Task: estimate the r2SCAN+rVV10 result for Ga2Te2Se in Cc (remark: without LO-TO splitting).
Answer: highest phonon wavenumber at q = 0 (without LO–TO splitting) 244 1/cm

Task: estimate the r2SCAN+rVV10 result for CsDyCdTe3 in Cmcm (remark: without LO-TO splitting).
Answer: highest phonon wavenumber at q = 0 (without LO–TO splitting) 169 1/cm

Task: estimate the r2SCAN+U result for La2MgNiO6 in R-3 (remark: without LO-TO splitting).
Answer: highest phonon wavenumber at q = 0 (without LO–TO splitting) 702 1/cm

Q: What does r2SCAN+U+rVV10 give for K2Co(CO3)2·4H2O in P21/c (remark: without LO-TO splitting)?
A: The highest phonon wavenumber at q = 0 (without LO–TO splitting) is 3385 1/cm.

Q: What does DFT-r2SCAN give for Ti2Rh in I4/mmm (remark: without LO-TO splitting)?
A: The highest phonon wavenumber at q = 0 (without LO–TO splitting) is 349 1/cm.

Task: estimate the r2SCAN+U result for Y2MnO4(AsO4) in I-4m2 (remark: without LO-TO splitting).
Answer: highest phonon wavenumber at q = 0 (without LO–TO splitting) 882 1/cm

Q: What does DFT-r2SCAN give for InSnF5 in Immm (remark: has imaginary modes; without LO-TO splitting)?
A: The highest phonon wavenumber at q = 0 (without LO–TO splitting) is 533 1/cm.

Q: What does r2SCAN+rVV10 give for Y4Sb3 in I-43d (remark: without LO-TO splitting)?
A: The highest phonon wavenumber at q = 0 (without LO–TO splitting) is 171 1/cm.

Task: estimate the r2SCAN+rVV10 result for AgInAl4Se8 in C2 (remark: without LO-TO splitting).
Answer: highest phonon wavenumber at q = 0 (without LO–TO splitting) 402 1/cm

Task: estimate the DFT-r2SCAN result for gallium vanadate in I-4 (remark: without LO-TO splitting).
Answer: highest phonon wavenumber at q = 0 (without LO–TO splitting) 989 1/cm

Task: estimate the r2SCAN+U result for Na6MnCl8 in Fm-3m (remark: without LO-TO splitting).
Answer: highest phonon wavenumber at q = 0 (without LO–TO splitting) 227 1/cm
Experiment gives it a highest zone-centre phonon of 208 cm⁻¹ (powder, Raman).

Q: What does r2SCAN+rVV10 give for antimony sulfoiodide in Pnma (remark: has imaginary modes; without LO-TO splitting)?
A: The highest phonon wavenumber at q = 0 (without LO–TO splitting) is 320 1/cm.

Q: What does DFT-r2SCAN give for WO3 in P21/c (remark: without LO-TO splitting)?
A: The highest phonon wavenumber at q = 0 (without LO–TO splitting) is 1045 1/cm.

Q: What does DFT-r2SCAN give for CsPdAlF6 in Pnma (remark: without LO-TO splitting)?
A: The highest phonon wavenumber at q = 0 (without LO–TO splitting) is 676 1/cm.

Task: estimate the DFT-r2SCAN result for AuHfF6 in I4/mmm (remark: has imaginary modes; without LO-TO splitting).
Answer: highest phonon wavenumber at q = 0 (without LO–TO splitting) 656 1/cm

Q: What does DFT-r2SCAN give for ScNbNi2Sn2 in R3m (remark: without LO-TO splitting)?
A: The highest phonon wavenumber at q = 0 (without LO–TO splitting) is 262 1/cm.

Q: What does DFT-r2SCAN give for InAlRuO6 in P-31c (remark: without LO-TO splitting)?
A: The highest phonon wavenumber at q = 0 (without LO–TO splitting) is 734 1/cm.

Q: What does DFT-r2SCAN give for Ca3Mg2Cu2P4 in P-3m1 (remark: without LO-TO splitting)?
A: The highest phonon wavenumber at q = 0 (without LO–TO splitting) is 364 1/cm.

Q: What does DFT-r2SCAN give for Ba2SrB6O12 in R-3c (remark: without LO-TO splitting)?
A: The highest phonon wavenumber at q = 0 (without LO–TO splitting) is 1536 1/cm.

Q: What does r2SCAN+U give for Mg6ZnVO8 in P4/mmm (remark: without LO-TO splitting)?
A: The highest phonon wavenumber at q = 0 (without LO–TO splitting) is 634 1/cm.

Task: estimate the r2SCAN+U result for Co2(AsO4)Cl in P21/m (remark: without LO-TO splitting).
Answer: highest phonon wavenumber at q = 0 (without LO–TO splitting) 933 1/cm

Q: What does r2SCAN+rVV10 give for Bi4Se5S in C2/m (remark: has imaginary modes; without LO-TO splitting)?
A: The highest phonon wavenumber at q = 0 (without LO–TO splitting) is 205 1/cm.

Q: What does DFT-r2SCAN give for potassium hexafluoroiridate(V) in R-3 (remark: without LO-TO splitting)?
A: The highest phonon wavenumber at q = 0 (without LO–TO splitting) is 661 1/cm.

Task: estimate the DFT-r2SCAN result for Al2SiO in I-42d (remark: without LO-TO splitting).
Answer: highest phonon wavenumber at q = 0 (without LO–TO splitting) 465 1/cm

Task: estimate the PBEsol+U result for AlWO4 in Cmmm (remark: without LO-TO splitting).
Answer: highest phonon wavenumber at q = 0 (without LO–TO splitting) 851 1/cm

Q: What does DFT-r2SCAN give for ZnSn2F6 in P21/c (remark: without LO-TO splitting)?
A: The highest phonon wavenumber at q = 0 (without LO–TO splitting) is 477 1/cm.

Q: What does r2SCAN+U give for SrCoF4 in I41/a (remark: without LO-TO splitting)?
A: The highest phonon wavenumber at q = 0 (without LO–TO splitting) is 464 1/cm.

Task: estimate the DFT-r2SCAN result for potassium fluoroselenite in P21/m (remark: has imaginary modes; without LO-TO splitting).
Answer: highest phonon wavenumber at q = 0 (without LO–TO splitting) 908 1/cm

Q: What does DFT-r2SCAN give for Sc3GaC in Pm-3m (remark: without LO-TO splitting)?
A: The highest phonon wavenumber at q = 0 (without LO–TO splitting) is 489 1/cm.

Task: estimate the DFT-r2SCAN result for BaSm2PdO5 in P4/mbm (remark: without LO-TO splitting).
Answer: highest phonon wavenumber at q = 0 (without LO–TO splitting) 700 1/cm

Q: What does r2SCAN+U give for dicalcium manganate in I4/mmm (remark: without LO-TO splitting)?
A: The highest phonon wavenumber at q = 0 (without LO–TO splitting) is 634 1/cm.

Q: What does DFT-r2SCAN give for Zr2Co2In in P4/mbm (remark: without LO-TO splitting)?
A: The highest phonon wavenumber at q = 0 (without LO–TO splitting) is 261 1/cm.